How well do first-principles methods describe MAX-phase Hf2AlC?

Density: calculated: r2SCAN+rVV10 10 g/cm³; LDA 10.34 g/cm³; PBEsol 10.1 g/cm³; r2SCAN 9.94 g/cm³ | measured: 9.94 g/cm³ (theoretical density from lattice parameters)
Lattice constant c: calculated: r2SCAN 14.34 Å | measured: 14.36 Å; 14.363 Å
Lattice constant a: calculated: r2SCAN 3.264 Å | measured: 3.276 Å; 3.28 Å